{"compound": "NaLiS2 (sodium lithium sulfide)", "space_group": "#194", "method": "PBEsol", "remark": "doubtful", "hole mass (harmonic mean over directions) [m_e]": 0.843}
{"compound": "BaCaHf2O6", "space_group": "Pmm2", "method": "PBE", "computed smallest direct gap [eV]": 3.913}
{"compound": "La2WTe6", "space_group": "R-3", "system": "at 1.5 GPa", "method": "PBE", "density of states within about 0.2 eV of the Fermi level [states/eV per atom]": 0.706}
{"compound": "PtNi3GeSi3", "space_group": "#6", "system": "biaxial ε∥ = -1%, (001) plane", "method": "PBEsol", "volume [Å³/atom]": 12.8}
{"compound": "MnFe2Ga", "space_group": "I4/mmm", "method": "rVV10", "net moment [μB/atom]": 0.00}
{"compound": "GeSi3", "space_group": "#26", "system": "under +4.5% shear between [001] and [100]", "measured": "Si0.75Ge0.25 (diamond-type random alloy, Fd-3m): highest zone-centre phonon 502 cm⁻¹ (film, 300 K, Raman scattering)", "method": "PET-MAD-S 1.6 (machine-learned potential)", "remark": "without LO-TO splitting", "top optical phonon [cm-1]": 489}
{"compound": "MgZn2O3 (magnesium zinc oxide)", "space_group": "#44", "system": "biaxial ε∥ = -1.6%, (001) plane", "measured": "MgZn2O3 (alloy, P63mc): band gap 3.99 eV (film, optical transmission)", "method": "PBE+U", "computed smallest direct gap [eV]": 1.999}
{"compound": "CdZn6Se3Te4", "space_group": "#160", "method": "Stillinger-Weber (force field)", "elastic constant C44 [GPa]": 21.23, "Poisson's ratio (Hill average)": 0.323, "longitudinal speed of sound in a polycrystal [km/s]": 4.172, "transverse speed of sound in a polycrystal [km/s]": 2.133, "elastic Debye temperature [K]": 238.6}
{"compound": "AgCuCl2 (silver copper chloride)", "space_group": "#156", "method": "r2SCAN", "volume [Å³/atom]": 22.2}
{"compound": "HfZrO4", "space_group": "Cmmm", "method": "PBEsol", "remark": "doubtful: it includes the strain energy of another functional's geometry", "energy relative to the C2/m structure [meV/atom]": 6.38}
{"compound": "MoReS4 (molybdenum rhenium sulfide)", "system": "isolated sheet, +1.5% in-plane biaxial strain", "method": "r2SCAN", "density of states within about 0.2 eV of the Fermi level [states/eV per atom]": 0.704, "energy relative to the unstrained cell [meV/atom]": 5.198, "mean in-plane stress, positive in tension [N/m]": 1.567}
{"compound": "WMo3Se8 (tungsten molybdenum selenide)", "space_group": "#187", "system": "ε_[1-100] = -0.5%, uniaxial", "method": "HSE06@PBE", "computed band gap [eV]": 1.17}
{"compound": "BaSrHfZrO6", "space_group": "#10", "system": "pressure: 4 GPa", "method": "LDA", "mean electron mass [m_e]": 0.49}
{"compound": "HfSn3O8 (hafnium tin oxide)", "space_group": "#121", "method": "SevenNet-l3i5 (machine-learned potential)", "volume [Å³/atom]": 11.8}
{"compound": "SiGe3", "space_group": "#115", "method": "PBE", "volume [Å³/atom]": 22.9}
{"compound": "Cu2CdSiO4", "space_group": "P-3m1", "method": "SevenNet-l3i5 (machine-learned potential)", "lowest optical phonon at the zone centre (negative if imaginary) [cm⁻¹]": 21.96}
{"compound": "InAl3P2As2", "space_group": "#25", "system": "ε_[100] = -1.6%, uniaxial", "method": "PBE", "volume [Å³/atom]": 23.3}
{"compound": "intermetallic CaSc2Sn2", "space_group": "#99", "system": "pressure: 4 GPa", "method": "PBEsol", "change in volume [%]": -10.54}
{"compound": "NiTa2O6", "space_group": "P-1", "system": "+1% biaxial strain in the (001) plane", "method": "PBEsol", "lattice constant a [Å]": 5.029, "lattice constant b [Å]": 7.456, "lattice constant c [Å]": 9.104, "density [g/cm³]": 7.746, "mean distance to the nearest neighbour [Å]": 1.849, "shortest distance from Ta to its first shell of neighbours [Å]": 1.774}
{"compound": "intermetallic TiMoPt4", "space_group": "#216", "method": "EAM (force field)", "longitudinal speed of sound in a polycrystal [km/s]": 4.175, "transverse speed of sound in a polycrystal [km/s]": 1.884, "elastic Debye temperature [K]": 250.6}
{"compound": "Cs2InCuO2 (cesium indium copper oxide)", "space_group": "#12", "method": "PBEsol", "energy of formation [eV/atom]": -0.79}
{"compound": "intermetallic MoAl", "space_group": "#65", "method": "LDA", "density of states within about 0.2 eV of the Fermi level [states/eV per atom]": 0.578, "mean Fermi velocity [10⁵ m/s]": 6.159}
{"compound": "Mg4IBr7", "space_group": "#8", "method": "PBE", "remark": "doubtful: it includes the strain energy of another functional's geometry", "energy of formation [eV/atom]": -1.47}
{"compound": "molybdenum(III) chloride (MoCl3)", "system": "isolated sheet, +2.4% in-plane biaxial strain", "method": "PBEsol", "mean distance to the nearest neighbour [Å]": 2.388, "height between the outermost atoms [Å]": 3.352, "shortest distance from Mo to its first shell of neighbours [Å]": 2.356, "longest distance from Mo to its first shell of neighbours [Å]": 2.595}